Calculated properties

PET-MAD-S 1.6 (machine-learned potential) predicts that Nb2Al3Pt3 (#59) (superlattice with a 2 + 2 repeat) has a formation energy from the elements of -0.6 eV atom⁻¹. PBEsol predicts that Ti4CdAu (#123) (superlattice with a 1 + 1 repeat) has a bulk modulus B_0 of 118 GPa. LDA gives Ir2Rh4Al3Ga3 (Pmmm) (1 + 1 superlattice) (remark: doubtful: it includes the strain energy of another functional's geometry) a formation energy from the elements of -0.8 eV atom⁻¹. HISS predicts that CoGe (Pnma) has a calculated band gap of 0.0 eV. Measurements on CoGe (P213) find a band gap of 0 eV (metallic, no gap). r²SCAN+SOC gives Hf2GaC (#166) a calculated band gap of 0.0 eV. r2SCAN predicts that NbWFe2Co8 (P-4m2) (2 + 2 superlattice) (remark: doubtful: it includes the strain energy of another functional's geometry) has a formation energy from the elements of 0.1 eV atom⁻¹. PBEsol gives CsRbAgCuTe2 (#156) (superlattice with a 1 + 1 repeat) a hole eff. mass (directional harmonic avg.) of 0.138 m_0. PET-OMat-S (machine-learned potential) gives CrMoGe2O4 (#166) (superlattice with a 1 + 1 repeat) (remark: doubtful: it relaxed to a cell whose proportions differ from the given one's by over 8%) a Hill shear modulus of 37.05 GPa, a polycrystalline Young's modulus (Hill) of 99.68 GPa, an elastic stiffness c11 of 174.0 GPa, an elastic stiffness c12 of 82.84 GPa, an elastic stiffness c13 of 59.70 GPa and an elastic stiffness c33 of 214.6 GPa. r2SCAN gives ordered TiFeIrAl0.5Ga0.5 (#115) (superlattice with a 1 + 1 repeat) a hole eff. mass (directional harmonic avg.) of 0.287 m_0. HSE06 predicts that ordered Hf0.5Ti0.5CoB3 (#12) (superlattice with a 2 + 2 repeat) has an average DOS within approximately ±0.4 eV of the Fermi level of 0.131 states/eV per atom. r²SCAN+rVV10 predicts that a free-standing 2D crystal of CrSCl (bilayer, parallel stacking, Cl over Cr) (remark: doubtful) has an electron affinity (EA) of 5.7 eV. WC gives PdPtSe4 (Pca21) (2 + 2 superlattice) (remark: doubtful: it includes the strain energy of another functional's geometry) a formation energy from the elements of -0.3 eV atom⁻¹. r2SCAN predicts that TaMoCu3Ni3 (P3m1) (2 + 2 superlattice) has a volume per atom of 12 A^3/atom. optB88-vdW predicts that Ta2Si (I4/mcm) has a calculated band gap of 0.0 eV. Experimentally, it has a band gap of 0 eV (metallic, no gap). PBEsol gives BeCu2SiSe2S2 (#38) (superlattice with a 1 + 1 repeat) a formation energy from the elements of -0.5 eV atom⁻¹. PET-OMat-S (machine-learned potential) gives WIr2Pt2 (#83) (superlattice with a 1 + 1 repeat) a formation energy from the elements of -0.2 eV atom⁻¹.